First-principles data

Q: What does HSE06 give for AgS3 (space group No. 5)?
A: The calculated E_gap is 1.76 eV.

Q: What does HSE06 give for PbTiO3 (space group No. 148)?
A: The calculated E_gap is 3.49 eV.

Q: What does r2SCAN give for ScZrMnAl3 (space group No. 160)?
A: The calculated E_gap is 0.00 eV.

Task: estimate the evGW0 result for AlVO4 (space group No. 152).
Answer: calculated E_gap 7.19 eV

Q: What does HSE06 give for BaSr2As2S6 (space group No. 9)?
A: The calculated E_gap is 2.99 eV.

Q: What does r2SCAN+rVV10 give for LiCuCdSiSe2S2 (space group No. 5)?
A: The calculated E_gap is 1.61 eV.

Task: estimate the an optimally tuned hybrid with spin-orbit coupling result for Ca7Mg2Te4Se5 (space group No. 44).
Answer: calculated E_gap 2.90 eV

Q: What does r2SCAN+rVV10 give for CsZr4N5 (space group No. 194)?
A: The calculated E_gap is 0.00 eV.

Q: What does HSE06 give for Bi2SF4 (space group R-3m)?
A: The calculated E_gap is 3.27 eV.

Task: estimate the r2SCAN result for CuGa2TaN4 (space group No. 31).
Answer: calculated E_gap 1.40 eV

Task: estimate the HSE06 result for WSeS (space group No. 160).
Answer: calculated E_gap 1.41 eV
Experimentally, WSeS (R3m) has an optical gap of 1.84 eV (film, 1 layer, photoluminescence band centre).

Q: What does HSE06 give for Na2CdSnSe4 (space group No. 82)?
A: The calculated E_gap is 2.26 eV.

Q: What does HSE06 give for CuZn14Ga3Al6TaV7N32 (space group No. 1)?
A: The calculated E_gap is 2.05 eV.

Task: estimate the r2SCAN result for TlBa2NbO6 (space group No. 225).
Answer: calculated E_gap 2.76 eV

Task: estimate the r2SCAN+rVV10 result for SnTe4 (space group No. 88).
Answer: calculated E_gap 0.00 eV

Task: estimate the HSE06 result for Ca2P2O7 (space group C2/c).
Answer: calculated E_gap 7.31 eV
Experiment gives Ca2P2O7 (phase not stated) an optical gap of 8.3 eV.

Q: What does HSE06 with spin-orbit coupling give for Cu2ZnSiSe4 (space group No. 7)?
A: The calculated E_gap is 1.94 eV.
Experimentally, Cu2ZnSiSe4 (Pc) has a band gap of 2.22 eV (wurtz-kesterite, direct).

Task: estimate the HSE06 result for Li6LuN3 (space group No. 166).
Answer: calculated E_gap 1.52 eV

Task: estimate the r2SCAN result for NaLaSiO4 (space group No. 62).
Answer: calculated E_gap 4.59 eV

Q: What does DD-RSH-CAM with spin-orbit coupling give for delafossite CuAlO2 (space group No. 166)?
A: The calculated E_gap is 4.33 eV.

Q: What does r2SCAN give for Ga2Ge2O7 (space group C2/c)?
A: The calculated E_gap is 3.56 eV.

Task: estimate the r2SCAN result for Nb2Ag2Hg7Pb5S4 (space group No. 156).
Answer: calculated E_gap 0.00 eV

Task: estimate the HSE06 result for CeTh7O16 (space group No. 166).
Answer: calculated E_gap 3.53 eV

Q: What does HSE06 give for Ba2BiO2(PO4) (space group No. 36)?
A: The calculated E_gap is 4.14 eV.